RbGd2CuSe4 (Cmcm, no. 63) was studied in r²SCAN+rVV10, where its modulus of rigidity equals 28 GPa and its Young's modulus of elasticity equals 70 GPa.
Ti7Ni16Si6 (Fm-3m) (element: Ni) was studied in PBEsol, harmonic, where its PBEsol frequency of the lowest zone-center optical mode (imaginary given as negative) equals 127 cm^-1, its GGA-PBEsol frequency of the top Gamma-point phonon excluding the LO shift equals 463 cm^-1, its lowest cell-doubling zone-boundary phonon frequency from PBEsol (imaginary frequencies given as negative) equals 91 cm^-1, its most negative imaginary-mode wavenumber calculated with the PBEsol functional (0 if none) equals 0 cm^-1, its highest phonon frequency calculated with PBEsol equals 463 cm^-1 and its ⟨ωph⟩ from PBEsol equals 237 cm^-1.
Cs2NiF4 (I4/mmm, no. 139) was studied in DFT (r2SCAN), where its magnetic moment equals 0.00 Bohr magnetons per atom.
Within r²SCAN+rVV10, PdAu2Cl4 (P-1, no. 2) is found to have a volume of 23.2 Å^3/atom.
AlGeSe (R-3m, no. 166) was studied in r²SCAN+rVV10, where its E_form equals -0.57 eV per atom.
EuTiN2 (Fd-3m, no. 227) was studied in DFT (r2SCAN), where its volume equals 12.3 Å^3/atom.
magnesium thioaluminate (MgAl2S4) (I-4, no. 82) was studied in G₀W₀@r²SCAN, where its lowest direct QP gap from one-shot GW starting from r2SCAN equals 5.40 eV and its offset of the smallest direct gap above the band gap in G0W0 starting from r2SCAN equals 0.05 eV. In experiments on MgAl2S4 (Pnma), the band gap is 4.14 eV (single crystal, 300 K, optical energy gap).
Within r²SCAN+rVV10, Cs2PdCl4 (Cmce) is found to have a crystallographic density Dx of 3.88 g/cm3 and an E_coh of 3.31 eV per atom. In experiments on Cs2PdCl4 (tetragonal, P4/mmm), the density is 3.39 g/cm³.
ordered Mg0.5Cd0.5Po (R3m, no. 160) was studied in r²SCAN+rVV10, where its magnetic moment equals 0.00 Bohr magnetons per atom.
Ti2IrAu (I4/mmm, no. 139) (no spin) was studied in DFT (r2SCAN), where its crystallographic density Dx equals 12.98 g/cm3, its E_coh equals 5.59 eV per atom and its D(EF) equals 0.89 per eV per atom.
Within r²SCAN+rVV10, Tl2PbHfS4 (C2/c, no. 15) is found to have a compression modulus of 49 GPa.
Ac2Mn2O7 (Cmcm) was studied in DFT (r2SCAN), where its volume equals 12.3 Å^3/atom.